Crystal, Space group, Case, Functional, Remark, Result, observed
Ba₂WO₅, "Pnma, No. 62", "Ca(Ba) (site 1 of 2), 1 in 8", HSE06, -, calculated largest energy gap near the Fermi level 4.168 eV; calculated energy gap between occupied and unoccupied states 4.168 eV, "undoped Ba2WO5 (Pnma): band gap 3.9 eV (powder, UV-vis diffuse reflectance)"
Ti2AlC MAX phase, P63/mmc, "Ru substituting for Ti, 1 in 16", PBEsol, -, density of electronic states g(E) within roughly 0.4 eV on either side of the Fermi level 0.450 states/eV per atom, -
PtPd4Au4, I4/mmm, -, EAM (force field), -, Voigt–Reuss–Hill shear modulus 38.69 GPa; polycrystalline Young's modulus (Hill) 108.1 GPa; single-crystal elastic constant C11 242.0 GPa; single-crystal elastic constant C12 125.8 GPa; single-crystal elastic constant C13 160.9 GPa; single-crystal elastic constant C33 205.5 GPa, -
La₂FeSnO₆, "R3̄, No. 148", "Fe(La)×, 40-atom cell", r2SCAN, not the ground state, net μ_spin per cell 21 μ_B, -
ZrNi₂In₅ (100) surface, "I4/mmm, No. 139", 10.8 Å film, LDA, -, electron work function 4.3 eV, -
Cs₂KIrO₆, "Fm3̄m, No. 225", "F(O), 1 in 24", r2SCAN, "doubtful: the cells may be in different spin or electronic states, so their differences needn't come from the stated change", ΔE_sub -3.4 eV, -
La₂Ni₃Ga₂, "P2₁/m, No. 11", "Sn(Ga), 1 in 8", HSE06, doubtful: it includes the strain energy of another functional's geometry, ΔE_sub 0.1 eV, -
Ra2GeO4, I4/mmm, -, PBEsol, -, single-crystal elastic constant C13 56.75 GPa; single-crystal elastic constant C33 135.6 GPa; single-crystal elastic constant C44 28.08 GPa; isotropic Poisson ratio (VRH) 0.296; vL (polycrystal) 4.037 km s⁻¹; transverse sound velocity vt of the polycrystalline aggregate 2.172 km s⁻¹, -
BaCa2PSb, P4mm, -, HSE06, -, a-axis length 5.230 Å; unit-cell edge length c 7.003 Å; D_calc 3.209 g/cc; mean nearest-neighbor separation 2.923 Å; mean shortest distance from Ba to any other atom 3.066 Å, -
V₂Co₂Zn, "P4/mbm, No. 127", "v(Zn)×, 30-atom cell, from the pure elements", PBEsol, -, formation energy 2.3 eV, -
Ru₂Si (001) surface, "C2/m, No. 12", 5.4 Å film, HSE12s, -, calculated E_gap 0.0 eV, -
Hf₅ZrTi₂N₄, "P1, No. 1", "B(N) (next to 3 Hf, 2 Ti and 1 Zr), 1 in 12", r²SCAN+D3(BJ), -, ΔE_sub 2.7 eV, -
PtCu, Pm-3m, -, PBEsol, "doubtful: the average over energy may be far from the value at the Fermi level itself, and can even change the other way", density of electronic states g(E) within roughly 0.4 eV on either side of the Fermi level 1.165 states/eV per atom, -
CsVN2, Fd-3m, "Nb substituting for V, 1 in 8", MS-B86bl, doubtful: it includes the strain energy of another functional's geometry, ΔE_sub -0.3 eV, -
CaAu₄Al₈Si, "P4mm, No. 99", "V(Au)× (site 1 of 4), 28-atom cell", r²SCAN+rVV10, -, density of electronic states g(E) within roughly 0.4 eV on either side of the Fermi level 0.285 states/eV per atom, -
TlMnSbI6, P312, "(11-20) surface, 15.0 Å film", r2SCAN, -, ionization potential (IP) 6.2 eV, -
UAsSb, "P4/nmm, No. 129", "Sb(As)×, 24-atom cell, from the pure elements", SOGGA11, doubtful: it includes the strain energy of another functional's geometry, formation energy 1.3 eV, -
SiN₂, "Pa3̄, No. 205", "Pt(Si), 12.5% Pt", r2SCAN, -, calculated largest energy gap near the Fermi level 3.691 eV; calculated energy gap between occupied and unoccupied states 3.691 eV, -
Sc₅IrIn₄, "P4/mmm, No. 123", -, MACE-MPA-0 (machine-learned potential), -, minimum optical phonon frequency ω_min at the Γ point (imaginary modes negative) 42.12 cm^-1, -
Ti5Pt3, P63/mcm, "neutral Ti vacancy (15-fold site), 32-atom cell", HSE06, -, density of electronic states g(E) within roughly 0.4 eV on either side of the Fermi level 0.705 states/eV per atom, -
Hf3AuCu2Zn3, P-62m, -, PBEsol, -, single-crystal elastic constant C33 141.2 GPa; single-crystal elastic constant C44 92.81 GPa; isotropic Poisson ratio (VRH) 0.352; vL (polycrystal) 4.112 km s⁻¹; transverse sound velocity vt of the polycrystalline aggregate 1.965 km s⁻¹; ΘD (elastic) 260.7 K, -
Cu₇Zn, "Fm3̄m, No. 225", "Cᵢ×, 32-atom cell", r2SCAN, -, maximum atomic displacement in the host lattice 0.112 Å, -
Pt₉CuSn₂, "P4/mmm, No. 123", "Au(Pt) (site 4 of 4), 1 in 18", HSE06, -, ΔE_sub 0.4 eV, -
Zr₂Ti₂CrN₅, "I4mm, No. 107", -, AM05, not the ground state, magnetic moment per atom 0.3 μB/atom, -